| compound | space group | system | method | remark | result | lab value |
|---|---|---|---|---|---|---|
| C49 TiSi2 | Cmcm | +2% biaxial strain in the (100) plane | DFT-PBEsol | - | cell volume per atom 14.3 Å³ per atom | unstrained TiSi2 (Fddd): volume = 14.14 Å³/atom (diffraction) |
| tetragonal LaScPt2Zn | I-4m2 | +3% biaxial strain in the (001) plane | AM05 | without LO-TO splitting | highest phonon wavenumber at q = 0 (without LO–TO splitting) 246 cm-1 | - |
| delafossite AgInO2 | - | -0.8% biaxial strain in the (11-20) plane | PET-OMAD-S (machine-learned potential) | - | cell volume per atom 14.6 Å³ per atom | unstrained AgInO2 (R-3m): volume = 14.63 Å³/atom (diffraction) |
| SrCdZn2In | Imm2 | - | MACE-MPA-0 (machine-learned potential) | - | min. optical phonon freq. at Γ (imag. as negative) 52.85 cm-1 | - |
| orthorhombic RbNa2AgO2 | Pnnm | on the lattice of RbNa2AuO2 | DFT-r2SCAN | - | calculated min. direct gap 2.344 eV | - |
| cubic Au7Pt | Fm-3m | - | DFT-r2SCAN | - | electron-phonon interaction constant lambda 0.145; conduction-electron mean free path at 300 K 36.15 nm | - |
| cubic Zr3As | Pm-3n | - | DFT (LDA) | - | min. optical phonon freq. at Γ (imag. as negative) 72.76 cm-1 | - |
| 3C-SiC | F-43m | +2.25% shear strain between [110] and [001] | DFT (LDA) | - | relative permittivity ε_r (electronic contribution, averaged over directions) 6.972; isotropically averaged refractive index n(λ → ∞) 2.640 | unstrained SiC (3C, F-43m): refractive index = 2.6916 (at 498 nm); unstrained SiC (F-43m): electronic permittivity = 6.52 |
| Mg4La2AlInO2 | I4/mmm | - | MACE-MPA-0 (machine-learned potential) | - | bulk modulus K 57 GPa | - |
| T′-La2CuO4 | I4/mmm | - | DFT-r2SCAN | - | formation energy -2.87 eV per atom | - |
| tetragonal La2Ru4ZnGe3 | P-4m2 | - | HSE12s+SOC | - | calculated E_g 0.00 eV | - |
| triclinic CsTlCu2Br3Cl | P1 | +2.4% biaxial strain in the (001) plane | DFT-r2SCAN | - | strain energy 1.746 meV per atom; average in-plane stress (tensile positive) 0.313 GPa | - |
| tetragonal Ga2Al2B3Sb7 | I-4m2 | - | r2SCAN+D3(BJ)-ATM | - | formation energy 0.17 eV per atom | - |
| tetragonal BeGa2SiN4 | I-42m | - | DFT (LDA) | - | formation energy -1.06 eV per atom | - |
| tetragonal YCuOSe | P4/nmm | at 2.5 GPa | DFT-r2SCAN | - | ε(0) 17.1 | - |
| monoclinic Sc3BiAs4O16 | P2 | - | evGW@r2SCAN | - | calculated E_g 6.26 eV | - |
| rhombohedral Si5Ge3Sn2 | R3m | - | rVV10 | - | cell volume per atom 24.9 Å³ per atom | - |
| LaBiO2Br2 | P4mm | - | DFT-HSE06 | - | calculated E_g 3.16 eV | - |
| cubic CaLaPdZn | F-43m | - | DFT-HSE06 | without LO-TO splitting | highest phonon wavenumber at q = 0 (without LO–TO splitting) 176 cm-1 | - |
| trigonal ZnSnSeO6 | P312 | - | DFT-r2SCAN | - | crystallographic density D_x 6.039 g/cm^3; mean nearest-neighbor separation 1.880 Å; a-axis lattice constant 5.042 Å; c-axis lattice parameter 4.484 Å; average of the 6 shortest interatomic distances from the Zn site 2.169 Å | - |
| Au2AgCd | P4/mmm | - | DFT-HSE06 | - | calculated E_g 0.00 eV | - |
| KPdO6Br | P312 | - | DFT-PBEsol | - | calculated E_g 1.46 eV | - |
| cubic Nb2TaMo | Fm-3m | - | SevenNet-0 (machine-learned potential) | without LO-TO splitting | highest phonon wavenumber at q = 0 (without LO–TO splitting) 116 cm-1 | - |
| tetragonal B2NP | I-42d | -1% uniaxial strain along [100] | r2SCAN-L | - | calculated E_g 2.56 eV | - |